Computed values

Task: estimate the rev-vdW-DF2 result for CP2OSe2 (P212121, No. 19).
Answer: onset of strong absorption (10 per μm) 1.148 eV, reflectance at 589 nm 31.02 %, refractive index at 589 nm 3.106, extinction coefficient at 589 nm 1.072, refractive index at 193 nm 1.638 and extinction coefficient at 193 nm 1.243

Q: What does MACE-MPA-0+D3(BJ) (machine-learned potential) give for C3H20N4S10 (Fmm2, No. 42) (under 1.5 GPa pressure)?
A: The volume is 12 Å³/atom.

Task: estimate the PBEsol+DMFT result for TiAl3-type TaPd3.
Answer: calculated band gap 0.0 eV

Q: What does DFT-PBEsol give for AgAl3P2Se2 (P-4m2)?
A: The volume is 22 Å³/atom.

Task: estimate the PBEsol+DMFT result for FePd6Au (P4/mmm, No. 123) (using the FePd6Ni cell parameters).
Answer: largest lasting moment of a d shell in the paramagnet 3.003 μB and largest instantaneous moment of a d shell 3.117 μB

Task: estimate the DFT-HSE06 result for KLa2NbO6 (C2/m).
Answer: calculated smallest direct gap 5.295 eV

Q: What does Stillinger-Weber (force field) give for Hg5STe4 (Imm2, No. 44) ((010) biaxial strain, ε = +1%)?
A: The energy relative to the unstrained cell is 1.189 meV/atom and the mean in-plane stress, positive in tension is 0.605 GPa.

Q: What does DFT (LDA) give for TaW3 (Immm, No. 71)?
A: The density of states within about 0.2 eV of the Fermi level is 0.376 states/eV per atom and the mean Fermi velocity is 7.822 10⁵ m/s.

Task: estimate the MACE-MPA-0 (machine-learned potential) result for Fe5Co3PtNi (P4mm) (remark: doubtful: it relaxed to a cell whose proportions differ from the given one's by over 8%; without LO-TO splitting).
Answer: top optical phonon 251 cm-1

Q: What does DFT-r2SCAN give for Hf9Cd3CN2 (P-3m1, No. 164)?
A: The volume is 18 Å³/atom.

Q: What does rev-vdW-DF2 give for Si9C7 (P3m1, No. 156)?
A: The volume is 12 Å³/atom.

Task: estimate the DFT-r2SCAN result for Ta2Co3Al3 (P4mm, No. 99).
Answer: density 9.460 g/cm³, mean distance to the nearest neighbour 2.558 Å, lattice constant a 3.808 Å, lattice constant c 7.502 Å and mean distance from the Ta site to its 12 nearest neighbours 2.685 Å

Task: estimate the r2SCAN+D3(BJ) result for C7H3F2N (P21/m, No. 11) (under 6 GPa pressure).
Answer: volume 9 Å³/atom
When C7H3F2N (P21/m) at ambient pressure is measured, the volume is 11.80 Å³/atom (172 K, diffraction).

Task: estimate the DFT-HSE06 result for Sc2Co3Al (P63/mmc) (remark: without LO-TO splitting).
Answer: top optical phonon 412 cm-1

Q: What does SCAN give for SrO (P63/mmc, No. 194) ((11-20) biaxial strain, ε = -2%)?
A: The reflectance at 589 nm is 10.92 %, the refractive index at 589 nm is 1.987, the extinction coefficient at 589 nm is 0.000, the refractive index at 193 nm is 1.880 and the extinction coefficient at 193 nm is 1.118.
Measurements on unstrained SrO (Fm-3m) find a refractive index of 1.87 (at 589.3 nm, 293 K).

Q: What does DFT-PBEsol give for TiAl3Cu12 (Fmm2, No. 42) (uniaxial [100] strain of -1%)?
A: The volume is 12 Å³/atom.